First-principles data

| formula | space group | case | method | remark | calculated VBM–CBM gap [eV] | measured |
|---|---|---|---|---|---|---|
| NbSSe | - | isolated sheet, +4.5% uniaxial strain in its plane, at right angles to a shortest lattice vector, other dimensions held | GGA-PBE | - | 0.00 | - |
| CuPt-ordered InGaAs2 | R3m | - | WC+SOC | - | 0.00 | Ga0.5In0.5As (alloy): band gap = 0.8 eV (polycrystal, 100 K, direct, n = 5e16 to 2.5e18 cm-3, photoconductivity) |
| CuAu-ordered GaAlN2 | P-4m2 | - | GGA-PBEsol | - | 2.78 | - |
| YScO3 | P3m1 | - | GW (G₀W₀@PBE) | - | 5.56 | YScO3 (phase not stated): band gap = 5.8 eV (film, co-sputtered on Ge) |
| tetragonal SrC2 | - | - | rSCAN | - | 1.97 | - |
| ScInO3 | R32 | +2% biaxial strain in the (0001) plane | revPBE | - | 2.75 | - |
| MgZnGe2O6 | R3 | at 6 GPa | HSE06@PBE | - | 5.23 | - |
| Rb4TiSe4 | P-43m | on the lattice of Cs4TiSe4 | HSE | - | 3.21 | - |
| Ca3GeS | Pnma | - | r2SCAN+SOC | - | 0.93 | - |
| MgCdSSe | Pmm2 | +1% uniaxial strain along [010] | GGA-PBEsol | - | 1.56 | - |
| ordered Zr0.5Ti0.5O2 | Pc | -1.2% biaxial strain in the (010) plane | GGA-PBEsol | - | 2.92 | unstrained Zr0.5Ti0.5O2 (alloy, Pbcn): band gap = 3.65 eV (diffuse reflectance at room temperature) |
| ordered GaSe0.5S0.5 | - | isolated sheet | HSE | - | 3.20 | - |
| CdSnZn2O4 | Imm2 | - | mBJ | - | 1.88 | - |
| ordered Ge0.75Si0.25 | P3m1 | -1.2% uniaxial strain along [1-100] | GFN1-xTB (tight binding) | doubtful: so small a gap may close between the k-points | 0.02 | - |
| Ge2SnMgO4 | P4mm | at 3 GPa | HSE06@PBE | - | 2.13 | - |
| Ge4STeSe2 | Pm | -1.5% biaxial strain in the (001) plane | GGA-PBEsol | - | 0.53 | - |